Simulation summary

Crystal  Symmetry  measured  Theory  Result
B1 barium oxide  -  shear modulus = 35.55 GPa (rock salt, single crystal, 298 K, Hill average from single-crystal constants, ultrasonic pulse), Poisson's ratio = 0.287 (rock salt, 296 K, adiabatic, Hill average of single-crystal constants, ultrasonic pulse), C11 = 121 GPa (rocksalt), C12 = 50 GPa (experimental value quoted from Madelung's handbook)  vdW-DF2  isotropic shear modulus 36.1 GPa; E (polycrystalline average) 91.7 GPa; effective isotropic Poisson ratio 0.270; C11 115 GPa; C12 42.4 GPa; C13 42.4 GPa
magnesium indium sulfide  Imma  -  HSE06  isotropic shear modulus 29.6 GPa; E (polycrystalline average) 78.5 GPa; effective isotropic Poisson ratio 0.326
half-Heusler GdPdBi  -  Young's modulus = 102 GPa (half-Heusler, polycrystal, spark plasma sintered, PEM)  PBE+D3  isotropic shear modulus 39.2 GPa; E (polycrystalline average) 102 GPa; effective isotropic Poisson ratio 0.298; C11 137 GPa; C12 57.5 GPa; C13 57.5 GPa
orthorhombic perovskite neodymium scandate  -  -  PBEsol  isotropic shear modulus 85.3 GPa; E (polycrystalline average) 220 GPa; effective isotropic Poisson ratio 0.288; C11 285 GPa; C12 116 GPa; C13 133 GPa
gillespite I (BaFeSi₄O₁₀)  -  -  revTPSS  isotropic shear modulus 25.9 GPa; E (polycrystalline average) 70.5 GPa; effective isotropic Poisson ratio 0.359; C11 158 GPa; C12 87.7 GPa; C13 56.0 GPa
Bi₁₂TiO₂₀  I23  C11 = 112 GPa (295 K, piezoelectric resonance), C12 = 26 GPa (295 K, piezoelectric resonance)  r2SCAN0  isotropic shear modulus 31.2 GPa; E (polycrystalline average) 80.6 GPa; effective isotropic Poisson ratio 0.292; C11 135 GPa; C12 29.3 GPa; C13 29.3 GPa
O'3-NaNiO2  C2/m  -  r2SCAN+D3  isotropic shear modulus 84.1 GPa; E (polycrystalline average) 210 GPa; effective isotropic Poisson ratio 0.245; C11 230 GPa; C12 87.3 GPa; C13 67.7 GPa
forsterite (magnesium orthosilicate)  Pnma  shear modulus = 81 GPa (α (olivine), 300 K), Young's modulus = 201.39 GPa (forsterite), Poisson's ratio = 0.24 (olivine, single crystal, 298 K, Hill average from single-crystal elastic constants, ultrasonic pulse)  PBE0  isotropic shear modulus 81.4 GPa; E (polycrystalline average) 202 GPa; effective isotropic Poisson ratio 0.241; C11 202 GPa; C12 73.0 GPa; C13 67.9 GPa
pyrite iron disulfide  -  shear modulus = 125.7 GPa (pyrite, 298 K, isotropic average), Young's modulus = 286.8 GPa (pyrite, 298 K, average value), Poisson's ratio = 0.15 (pyrite, isotropic polycrystalline average), C11 = 361 GPa (pyrite, single crystal, 298 K), C12 = 31 GPa (single crystal, 300 K)  revTPSS  isotropic shear modulus 143 GPa; E (polycrystalline average) 330 GPa; effective isotropic Poisson ratio 0.158; C11 417 GPa; C12 33.1 GPa; C13 33.1 GPa
dhcp La  P63/mmc  shear modulus = 14.9 GPa (dhcp), Young's modulus = 38.2 GPa, Poisson's ratio = 0.28 (α, 298 K)  SCAN  isotropic shear modulus 11.7 GPa; E (polycrystalline average) 30.0 GPa; effective isotropic Poisson ratio 0.285; C11 39.4 GPa; C12 19.8 GPa; C13 11.0 GPa
chalcopyrite CdGeAs2  I-42d  shear modulus = 29.5 GPa, Young's modulus = 76.2 GPa, Poisson's ratio = 0.32, C11 = 98 GPa (single crystal), C12 = 60.5 GPa (single crystal), C13 = 59.7 GPa (tetragonal, single crystal, 298 K)  r2SCAN+D3  isotropic shear modulus 31.4 GPa; E (polycrystalline average) 80.9 GPa; effective isotropic Poisson ratio 0.290; C11 95.3 GPa; C12 49.0 GPa; C13 51.4 GPa
scheelite-type calcium molybdate  -  shear modulus = 40 GPa, Young's modulus = 103 GPa, Poisson's ratio = 0.291 (293 K, Hill average from single-crystal elastic constants), C11 = 144.7 GPa (tetragonal, single crystal, 298 K), C12 = 68.61 GPa (single crystal), C13 = 46.6 GPa (tetragonal, single crystal, 298 K)  PBE  isotropic shear modulus 33.8 GPa; E (polycrystalline average) 87.8 GPa; effective isotropic Poisson ratio 0.298; C11 129 GPa; C12 51.9 GPa; C13 46.0 GPa
potassium tantalate  Pm3̄m  shear modulus = 124 GPa, Young's modulus = 316 GPa, Poisson's ratio = 0.27, C11 = 393.6 GPa, C12 = 103 GPa (cubic, single crystal, 298 K)  vdW-DF-cx  isotropic shear modulus 129 GPa; E (polycrystalline average) 320 GPa; effective isotropic Poisson ratio 0.235; C11 452 GPa; C12 76.1 GPa; C13 76.1 GPa
aluminum antimonide  F4̄3m  shear modulus = 31.9 GPa, Young's modulus = 79.4 GPa (zincblende, isotropic polycrystal average), Poisson's ratio = 0.33 (zincblende), C11 = 88 GPa, C12 = 44.27 GPa (single crystal, 300 K)  HSEsol  isotropic shear modulus 33.1 GPa; E (polycrystalline average) 83.5 GPa; effective isotropic Poisson ratio 0.263; C11 89.6 GPa; C12 43.4 GPa; C13 43.4 GPa
B2 YMg  Pm3̄m  shear modulus = 26.8 GPa (Voigt average from measured stiffnesses), C11 = 53.3 GPa, C12 = 36.4 GPa  SCAN  isotropic shear modulus 25.6 GPa; E (polycrystalline average) 64.4 GPa; effective isotropic Poisson ratio 0.261; C11 59.8 GPa; C12 37.6 GPa; C13 37.6 GPa
barium hexaboride  Pm3̄m  Young's modulus = 385 GPa (298 K)  AM05  isotropic shear modulus 134 GPa; E (polycrystalline average) 310 GPa; effective isotropic Poisson ratio 0.155; C11 400 GPa; C12 25.3 GPa; C13 25.3 GPa